[DFT (PBEsol)] VTa4 (space group R-3m): density of states within about 0.2 eV of the Fermi level = 1.420 states/eV per atom, shear modulus (Hill average) = 61.78 GPa, Young's modulus (Hill average) = 168.3 GPa, elastic constant C11 = 283.9 GPa, elastic constant C12 = 164.3 GPa, elastic constant C13 = 161.7 GPa
[mBEEF] Co4RuWSi4 (space group Cmmm) (remark: doubtful: the cell and its end members may not have kept one structure): energy of mixing from Co2WSi2 and Co2RuSi2 in the I4/mmm structure = 16.50 meV/atom
[rVV10] 1T-niobium diselenide, ε_[1-100] = +1.5%, uniaxial: lowest optical phonon at the zone centre (negative if imaginary) = 139.9 cm⁻¹
[HSEsol] SrCa2Au (space group P4mm): calculated band gap = 0.00 eV
[AM05] PtRhAl2 (space group Fm-3m): density of states within about 0.2 eV of the Fermi level = 0.638 states/eV per atom, mean Fermi velocity = 4.854 10⁵ m/s
[PET-MAD-S 1.6 (machine-learned potential)] HfZr5N6 (space group P-6m2): lowest optical phonon at the zone centre (negative if imaginary) = 75.59 cm⁻¹
[WC] cubic boron arsenide, ε_[001] = +2%, uniaxial: volume = 13.8 Å³ per atom [experimental value: unstrained BAs (F-43m): volume 13.63 Å³/atom (diffraction)]
[optB86b-vdW] LaNiSi2 (space group R-3m): density of states within about 0.2 eV of the Fermi level = 0.400 states/eV per atom, mean Fermi velocity = 5.251 10⁵ m/s
[SevenNet-0 (machine-learned potential)] MgZn3Se2Te2 (space group P3m1), (0001) biaxial strain, ε = -1.2% (remark: without LO-TO splitting): top optical phonon = 286 cm⁻¹
[B3PW91] Hg2SSe (space group P-4m2): volume = 28.1 Å³ per atom
[DFT (PBEsol)] BaPt2Li4 (space group I4/mmm): calculated band gap = 0.00 eV
[r2SCAN meta-GGA] Pb3GeSe4 (space group P4/mmm), fixed Pb3SnSe4 cell (remark: without LO-TO splitting): top optical phonon = 155 cm⁻¹
[MACE-MPA-0 (machine-learned potential)] Sn2GeSi7 (space group R3m): shear modulus (Hill average) = 33.67 GPa, Young's modulus (Hill average) = 87.88 GPa, elastic constant C11 = 120.9 GPa, elastic constant C12 = 51.01 GPa, elastic constant C13 = 47.06 GPa, elastic constant C33 = 145.0 GPa
[DFT (PBEsol)] CdHg4Se5 (space group I-4m2) (remark: doubtful): lattice thermal conductivity across the c axis at 300 K = 1.085 W/(m K)
[r2SCAN meta-GGA] Ag3Cd (space group Pm-3m): density of states within about 0.2 eV of the Fermi level = 0.261 states/eV per atom, mean Fermi velocity = 13.38 10⁵ m/s
[PET-OMat-S (machine-learned potential)] Zr5S2Se6Te2 (space group P3m1) (remark: doubtful: it includes the strain energy of another functional's geometry): energy of formation = -1.29 eV per atom
[DFT (PBEsol)] Sn2Si3C4Ge (space group R3m), at a pressure of 1.5 GPa: density of states within about 0.2 eV of the Fermi level = 0.128 states/eV per atom
[HSE06 hybrid DFT] ZrTaC (space group C2/m): calculated band gap = 0.00 eV
[r2SCAN meta-GGA] In4GaAs5 (space group I-4), fixed In4GaP5 cell: calculated band gap = 0.83 eV [experimental value: Ga0.2In0.8As (alloy, F-43m): band gap 0.51 eV (film, 300 K, direct, epitaxial single crystal on (100) GaAs, n = 1e17 to 1e18 cm-3, electroreflectance)]
[r2SCAN+D3(BJ)] K2CdGeSe4 (space group I-42m): mean electron mass = 0.46 electron masses
[DFT (PBEsol)] InAl3SbAs3 (space group P3m1): energy of formation = -0.27 eV per atom
[r2SCAN+D3(BJ)] 2H-niobium disulphide (space group P63/mmc), ε_[11-20] = +1%, uniaxial: density of states within about 0.2 eV of the Fermi level = 0.899 states/eV per atom, energy relative to the unstrained cell = 1.034 meV/atom, uniaxial stress, positive in tension = 1.581 GPa
[SevenNet-0 (machine-learned potential)] Mg3SSeTe (space group Cm) (remark: without LO-TO splitting): top optical phonon = 305 cm⁻¹
[r2SCAN meta-GGA] CaCuO2 (space group P4/mmm), +0.8% biaxial strain in the (110) plane: lattice constant a = 3.843 Å, lattice constant c = 3.189 Å, density = 4.782 g/cm³, mean distance to the nearest neighbour = 2.065 Å, shortest distance from Cu to its first shell of neighbours = 1.921 Å, longest distance from Cu to its first shell of neighbours = 1.921 Å [experimental value: unstrained CaCuO2 (P4/mmm): a = 3.853, c = 3.177 Å (powder)]